Calculated properties

Within LDA, WNbS<sub>4</sub> (P-6m2, No. 187) (+3.38% shear deformation between [1-100] and [11-20]) is found to have a calculated band gap of 0.0 eV.
When TaAlO4 (C2/m) is measured, the volume is 11.73 Å³/atom (diffraction). TaAlO<sub>4</sub> (Cmmm, No. 65) was studied in PBE, where its volume equals 11 Å³ per atom.
YScGaN3 (P3m1) was studied in r2SCAN, where its calculated smallest direct gap equals 2.185 eV.
Within PET-OMat-S (machine-learned potential), Pb<sub>3</sub>PtP<sub>2</sub> (P1, No. 1) is found to have a formation energy of 0.0 eV per atom.
Experiment gives SiO2 (P42/mnm) an optical gap of 8.75 eV (single crystal, 290 K, optical absorption threshold). Within PBE, stishovite (SiO<sub>2</sub>) is found to have a calculated smallest direct gap of 5.411 eV.
rhombohedral Sb was studied in PW91 (remark: doubtful), where its density of states within about 0.4 eV of the Fermi level equals 0.167 states/eV per atom.
When TiC (Fm-3m) is measured, the volume is 10.13 Å³/atom (diffraction). Within PBE, rock-salt TiC (Fm-3m) is found to have a volume of 10 Å³ per atom.
When unstrained TiBaO3 (P4mm) is measured, the smallest direct gap is 3.05 eV (298 K, optical absorption). rhombohedral TiBaO<sub>3</sub> (R3m, No. 160) (biaxially strained by -1.6% in the (10-10) plane) was studied in HSE06, where its calculated smallest direct gap equals 4.113 eV.
Within rigid-ion Morse (force field), BaSr2O3 (P-3m1) (-3% uniaxial strain along [0001], other dimensions held) is found to have an energy relative to the unstrained cell of 5.288 meV/atom and a uniaxial stress, positive in tension of -3.137 GPa.
Within optB88-vdW, Nb<sub>2</sub>SSe<sub>2</sub>Te (P3m1, No. 156) (biaxially strained by +0.5% in the (0001) plane) is found to have a density of states within about 0.2 eV of the Fermi level of 1.030 states/eV per atom, an energy relative to the unstrained cell of 0.646 meV/atom and a mean in-plane stress, positive in tension of 0.823 GPa.
NiCoSi<sub>4</sub> (R-3m, No. 166) (+3% strain along [0001], no Poisson relaxation) was studied in PBEsol, where its density of states within about 0.2 eV of the Fermi level equals 0.193 states/eV per atom and its energy relative to the unstrained cell equals 10.11 meV/atom.
Within MACE-MPA-0 (machine-learned potential), BaCa2PbO (P4/mmm) (remark: without LO-TO splitting) is found to have a highest zone-center phonon of 230 cm⁻¹.
Within PBE, NbHfC<sub>2</sub> (P-6m2, No. 187) is found to have a density of states within about 0.2 eV of the Fermi level of 0.435 states/eV per atom.
Within LAK, NbSi<sub>2</sub>C<sub>3</sub> (I-4m2, No. 119) (-3% strain along [001], no Poisson relaxation) is found to have a density of states within about 0.2 eV of the Fermi level of 0.414 states/eV per atom.
In the lab, Na3Sb (hexagonal, Na3As type, P63/mmc) shows a band gap of 1.1 eV (n-type). Within GLLB-SC, Na3As-type Na<sub>3</sub>Sb (biaxially strained by +0.8% in the (0001) plane) is found to have a calculated smallest direct gap of 1.888 eV.
Al<sub>3</sub>ScO<sub>6</sub> (Cm, No. 8) was studied in MACE-MPA-0 (machine-learned potential), where its volume equals 10 Å³ per atom.
Within PBEsol, a freestanding sheet of ScBCO is found to have an electron effective mass of 1.04 electron masses.
In experiments on Ga2O3 (C2/m), the formation enthalpy is -259.9 kcal/mol (298 K). β-Ga<sub>2</sub>O<sub>3</sub> was studied in r2SCAN+D3(BJ) (remark: doubtful: it includes the strain energy of another functional's geometry), where its formation energy equals -2.1 eV per atom.
In experiments on Bi2Pt (P31m), a = 6.571, c = 6.171 Å (trigonal layered, noncentrosymmetric P31m, single crystal, single-crystal X-ray diffraction). In experiments on Bi2Pt (pyrite, Pa-3), the density is 13.526 g/cm³ (298 K). Within r2SCAN, trigonal Bi<sub>2</sub>Pt (P31m, No. 157) is found to have a lattice constant a of 6.629 Å, a lattice constant c of 6.342 Å, a density of 12.65 g/cm³ and a mean distance to the nearest neighbour of 2.787 Å.
Within GFN1-xTB (tight binding), ordered Si<sub>0.5</sub>Ge<sub>0.5</sub> (P6<sub>3</sub>mc, No. 186) (lattice fixed to that of SiSn) is found to have a bulk modulus of 62 GPa.
As measured, unstrained BeSe (sphalerite, F-43m) has a density of 4.315 g/cm³. zinc-blende BeSe (ε_[110] = -1%, uniaxial) was studied in PBEsol, where its density equals 4.343 g/cm³, its mean distance to the nearest neighbour equals 2.215 Å, its shortest distance from Be to its first shell of neighbours equals 2.215 Å, its longest distance from Be to its first shell of neighbours equals 2.223 Å and its mean transverse strain equals 0.211 %.
AlBNP (P3m1, No. 156) (biaxially strained by +2% in the (0001) plane) was studied in HSE06@PBE, where its calculated smallest direct gap equals 2.015 eV.
Mg<sub>2</sub>AsCl (R3m, No. 160) was studied in HSEsol, where its calculated band gap equals 0.5 eV.
YGa3O6 (R3) was studied in PBE, where its volume equals 11 Å³ per atom.